Calculated properties

DFT-PBEsol run on PtSi [P2_13] finished: mean atomic volume = 15 A^3/atom [expt.: PtSi (Pnma): volume 14.79 Å³/atom (diffraction)]
PET-MAD-S 1.6 (machine-learned potential) run on Nb2TaGeO8 [Pmm2], at 8 GPa finished: mean atomic volume = 10 A^3/atom